Computed values

orthorhombic PbCO3 (#59) (at 8 GPa) was studied in revTPSS (remark: doubtful), where its m_h* (harmonic average over directions) equals 2.310 m0.
tetragonal Pt4CoCuAl6 (#139) (biaxially strained by +0.5% in the (001) plane) was studied in TASK, where its computed E_g equals 0.00 eV.
orthorhombic Ti3VC3 (#63) was studied in BLYP, where its DOS near E_F (about ±0.4 eV) equals 0.468 states/eV per atom.
Within PBEsol, Ta (Im-3m) (+1% biaxial strain in the (111) plane) is found to have a cell volume per atom of 17.8 Å^3/atom. In experiments on unstrained Ta (Im-3m), the volume is 18.06 Å³/atom (diffraction).
trigonal BaSrAg2P2 (#164) was studied in B3PW91, where its computed E_g equals 1.20 eV.
HfSi6C3Ge4 (R3m) was studied in PET-MAD-S 1.6 (machine-learned potential), where its lowest ω_opt(Γ) (< 0 if imaginary) equals 23.93 cm⁻¹.
Within HSE06, orthorhombic Pb2Mg6Se4Te3S (#42) (biaxially strained by -3% in the (001) plane) is found to have a maximum first-shell Te–neighbour separation r_max of 3.051 Å and a lattice strain Δd/d_0 of the (001) planes of 3.825 %.
Within EAM (force field), tetragonal CoNi4Ag3 (#99) (biaxially strained by +3% in the (100) plane) is found to have a strain energy of 7.243 meV per atom and a direction-averaged in-plane stress σ_ip (positive for tension) of 2.579 GPa.
BaMgF4 (Cmcm) (+1% uniaxial strain along [010]) was studied in HSE06, where its a equals 4.162 Å, its lattice parameter b equals 14.67 Å, its lattice constant c equals 5.745 Å, its crystallographic density D_x equals 4.499 g/cm³, its mean distance to the closest neighbouring atom equals 2.082 Å and its shortest Ba–neighbor distance in the first coordination shell equals 2.620 Å. In the lab, unstrained BaMgF4 (Cmc21) shows a density of 4.5 g/cm³.
tetragonal BaCaCuZn4Ge3 (#115) (biaxially strained by +3% in the (001) plane) was studied in r2SCAN, where its DOS near E_F (about ±0.4 eV) equals 0.325 states/eV per atom, its strain energy equals 9.069 meV per atom and its direction-averaged in-plane stress σ_ip (positive for tension) equals 2.353 GPa.
Within r2SCAN, orthorhombic Ba2TiOS3 (#71) is found to have a ΔH_f of -2.40 eV per atom.
tetragonal Br (#87) was studied in LDA, where its computed smallest direct gap equals 1.498 eV.
tetragonal In3AlAs2Sb2 (#115) (+1.2% uniaxial strain parallel to [100]) was studied in B3PW91, where its computed smallest direct gap equals 0.715 eV.
Within MACE-MPA-0+D3(BJ) (machine-learned potential), rhombohedral PbLaPSe (#160) is found to have a lowest ω_opt(Γ) (< 0 if imaginary) of 50.54 cm⁻¹.
Within GW (G₀W₀@LDA), orthorhombic ordered In0.25Al0.75P (#38) (biaxially strained by -2% in the (100) plane) is found to have a computed E_g of 2.08 eV.
Within PBEsol, hexagonal Sn6PdSe2 (#189) is found to have a cell volume per atom of 24.5 Å^3/atom.